Calculated properties

alpha-yttrium dicarbide was studied in PBEsol, where its average volume per atom equals 13.5 Å³/atom. Experimentally, YC2 (I4/mmm) has a volume of 13.95 Å³/atom (diffraction).

Ni2ZrTi (Pm) (3 + 3 superlattice) was studied in PET-OMat-S (machine-learned potential), where its average volume per atom equals 15.3 Å³/atom.

Within PBEsol, Cs$_2$AuCuTeSe (No. 8) ((1+1) SL) is found to have an average volume per atom of 39.4 Å³/atom.

Ta6AgAu (P4/mmm) (2 + 2 superlattice) was studied in PBEsol, where its average volume per atom equals 17.4 Å³/atom.

Within r2SCAN, HfZrTi$_2$Ge$_2$ (No. 99) ((1+1) SL) is found to have an average volume per atom of 17.9 Å³/atom.

Within CHGNet 0.3.0 (machine-learned potential), CoNiGa$_2$ (No. 123) ((2+2) SL) is found to have an average volume per atom of 12.2 Å³/atom.

Within WC, BaCa$_2$Mg (No. 99) is found to have an average volume per atom of 38.3 Å³/atom.

Within MACE-MPA-0 (machine-learned potential), Mo2FeCoIr4 (Pmmm) (1 + 1 superlattice) is found to have an average volume per atom of 13.8 Å³/atom.

Within r2SCAN, MgZnS2 (P3m1) (3 + 3 superlattice) is found to have an average volume per atom of 21.1 Å³/atom.

Within PBEsol, Cr$_2$Ru$_3$Rh$_3$Zn$_4$ (No. 47) ((1+1) SL) is found to have an average volume per atom of 13.0 Å³/atom.

Mg2Zn2SSe3 (P-421m) (2 + 2 superlattice) was studied in PET-OMAD-S+D3(BJ) (machine-learned potential), where its average volume per atom equals 22.6 Å³/atom.

Ti$_4$ZnRh (No. 129) ((2+2) SL) was studied in PET-MAD-S 1.6 (machine-learned potential), where its average volume per atom equals 15.7 Å³/atom.

Ga$_2$SnBi$_2$ (No. 139) was studied in vdW-DF-cx, where its average volume per atom equals 26.7 Å³/atom.

Pb5SnSe6 (P4/mmm) was studied in optPBE-vdW, where its average volume per atom equals 30.1 Å³/atom.

Within MACE-MPA-0 (machine-learned potential), Pd$_3$Cu$_2$ (No. 166) is found to have an average volume per atom of 14.2 Å³/atom.

TiNbCu$_4$Al$_2$ (No. 123) ((1+1) SL) was studied in r2SCAN, where its average volume per atom equals 13.7 Å³/atom.

L10 VIr (P4/mmm) was studied in TPSS, where its average volume per atom equals 13.7 Å³/atom. As measured, VIr (P4/mmm) has a volume of 13.79 Å³/atom (diffraction).

scheelite-type calcium molybdate (No. 88) was studied in r2SCAN, where its average volume per atom equals 13.0 Å³/atom. Experiment gives it a volume of 12.98 Å³/atom (diffraction).

ordered Ta$_{0.5}$Nb$_{0.5}$Mo$_4$ (No. 85) ((2+2) SL) was studied in PBEsol, where its average volume per atom equals 15.7 Å³/atom.

Within PET-OMat-S (machine-learned potential), BaAgSb (No. 194) is found to have an average volume per atom of 32.5 Å³/atom. Experimentally, BaAgSb (P63/mmc) has a volume of 30.99 Å³/atom (diffraction).

Na$_2$SiO$_3$ (sodium metasilicate) (No. 36) was studied in LDA, where its average volume per atom equals 12.2 Å³/atom. In the lab, it shows a volume of 12.58 Å³/atom (diffraction).

Within PBEsol, FeMoCoPt (No. 123) ((2+2) SL) is found to have an average volume per atom of 12.9 Å³/atom.

Within PBEsol, ordered Ba$_{0.5}$Sr$_{0.5}$S$_3$ (No. 7) ((2+2) SL) is found to have an average volume per atom of 25.5 Å³/atom.

Within MACE-MPA-0 (machine-learned potential), RhSnPb (Pba2) (2 + 2 superlattice) is found to have an average volume per atom of 22.3 Å³/atom.

Hf$_4$ZnSn (No. 129) ((2+2) SL) was studied in LDA, where its average volume per atom equals 19.6 Å³/atom.

Within SevenNet-l3i5 (machine-learned potential), VSb (vanadium antimonide) (No. 191) is found to have an average volume per atom of 19.2 Å³/atom.

Pd$_2$AlCu (No. 47) ((3+3) SL) was studied in HSE06, where its average volume per atom equals 13.8 Å³/atom.

TiPdSi (No. 62) was studied in PET-OMat-S (machine-learned potential), where its average volume per atom equals 14.9 Å³/atom.

Within PBEsol, Gd4BiSbO4 (P4/mmm) (1 + 1 superlattice) is found to have an average volume per atom of 19.9 Å³/atom.

Within rev-vdW-DF2, HfTiCl6 (P-31m) is found to have an average volume per atom of 24.6 Å³/atom.

MgZrCo$_2$Ni$_2$ (No. 44) ((1+1) SL) was studied in PET-OMat-S (machine-learned potential), where its average volume per atom equals 13.4 Å³/atom.

TiW (No. 221) was studied in r²SCAN+SOC, where its average volume per atom equals 15.8 Å³/atom.